When a neutral vacancy on the W sublattice (VW) in a sheet of tungsten disulphide (WS2) (36-atom supercell) is calculated with HSE06, the IP is 6.11 eV.
When corundum-type gallium(III) oxide is calculated with SevenNet-0+D3(BJ) (machine-learned potential), the volume is 9.9 Å^3/atom. Experiment gives Ga2O3 (C2/m) a volume of 10.44 Å³/atom (273 K, diffraction).
When the tetragonal strontium dicarbide(110) surface (d_slab = 14.6 Å) is calculated with PBE, the electron affinity (EA) is 2.93 eV.
We ran AM05 on HfSnGe3SiN8 (Pm) and found that its conduction-band effective mass is 0.29 m₀.